Mo2Zr3HfN6 in P-3m1 by DFT-PBEsol -> mean atomic volume 11.3 Å^3/atom
SnGe2SeTe2 in P3m1, (0001)-plane biaxial strain: +1.5%, cell clamped out of plane by DFT-PBEsol -> calculated minimum vertical band gap 0.373 eV
In4TeSe2S in Cm by DFT-PBE -> mean atomic volume 29.9 Å^3/atom
PbGeSi14 in P-42m, (100)-plane biaxial strain: +2%, cell clamped out of plane by DFT-PBEsol -> strain energy per atom 9.634 meV atom⁻¹, mean in-plane stress σ∥ (positive = tensile) 3.587 GPa
Nb2HfCN2 in Imm2, -1.2% [010] uniaxial strain by PET-MAD-S 1.6 (machine-learned potential) -> strain energy per atom 3.017 meV atom⁻¹, stress along the uniaxial loading direction (positive for tension) -7.130 GPa
NbZrHfN3 in P3m1, (10-10) biaxial strain, ε = +1.2% by PET-MAD-S 1.6 (machine-learned potential) -> strain energy per atom 3.793 meV atom⁻¹, mean in-plane stress σ∥ (positive = tensile) 4.283 GPa
TeSe in P4/mmm, -2.25% axial strain along [110] at fixed cross-section by PBEsol+SOC (remark: doubtful) -> strain energy per atom 5.401 meV atom⁻¹
VWHfC3 in P3m1 by DFT-PBE -> DOS within ~0.2 eV of EF 0.469 states/eV per atom, Drude ħω_p (rms average over x, y and z) 4.243 eV, intraband plasma energy for polarisation parallel to the basal plane 4.445 eV, ħω_p,c 3.806 eV, direction-averaged ρλ 11.87 10⁻¹⁶ Ω m², in-plane ρ0 × λ (⊥ c) 10.65 10⁻¹⁶ Ω m²
GaZnPtBa in R3m by PET-OMAD-S (machine-learned potential) -> mean atomic volume 23.8 Å^3/atom
HfSeO, sheet, biaxial strain ε∥ = +1% by DFT-PBEsol (remark: doubtful) -> strain energy per atom 3.084 meV atom⁻¹
Ga7N2P3As2 in Imm2 by DFT-PBEsol -> mean atomic volume 17.9 Å^3/atom
Zn2Sc2CP2 in P-6m2 by DFT-PBE -> DOS at the Fermi level 0.197 states/eV per atom
cubic strontium titanate in Pm-3m by DFT-HSE06 -> calculated minimum vertical band gap 3.673 eV [measured: smallest direct gap 3.77 eV (cubic perovskite, single crystal, 300 K, spectroscopic ellipsometry)]
W2MoN3 in Imm2, Imm2 order with 50% unlike pairs by DFT-r2SCAN -> DOS within ~0.4 eV of EF 0.521 states/eV per atom
alpha-sodium hydroxide, +5.4% shear, axes [100] and [010] by HSE06@PBE -> calculated minimum vertical band gap 4.588 eV
Co3RuSi8 in R-3m by PET-OMAD-S (machine-learned potential) -> mean atomic volume 13.0 Å^3/atom
GaInSe2, sheet, biaxial strain ε∥ = +3% by PBE+D3(BJ) -> calculated minimum vertical band gap 1.341 eV
Sr2TiPbO6 in I4/m by DFT-PBEsol -> electron band mass 0.39 mₑ
Th2Si in I4/mcm by r2SCAN+SOC -> mean atomic volume 27.2 Å^3/atom
nickel bromide (NiBr2) in P-3m1, P = 3 GPa by DFT-HSE06 -> calculated bandgap energy 3.14 eV [measured: NiBr2 (phase not stated) at ambient pressure: band gap 3.5 eV (charge-transfer gap)]
NbV2TiO8 in Cmm2, +1.5% shear, axes [001] and [100] by r2SCAN+rVV10 -> net magnetic moment μ 0.25 μB per atom
t-zirconia by DFT-PBE -> minimum optical phonon frequency ω_min at the Γ point (imaginary modes negative) 72.33 cm⁻¹
zinc-blende GaN in F-43m, +1.5% biaxial strain in the (001) plane by GFN1-xTB (tight binding) -> strain energy per atom 2.660 meV atom⁻¹, mean in-plane stress σ∥ (positive = tensile) 2.170 GPa
Sn2LaNaO6 in I-42m, (110) biaxial strain, ε = -1% by DFT-PBEsol -> lattice parameter along the a axis 5.596 Å, c-axis lattice parameter 8.120 Å, mass density 6.469 g/cm³, mean NN distance 2.130 Å, distance from sodium to the closest atom in its first coordination shell 2.543 Å, maximum distance from Na to its first-shell neighbors 2.798 Å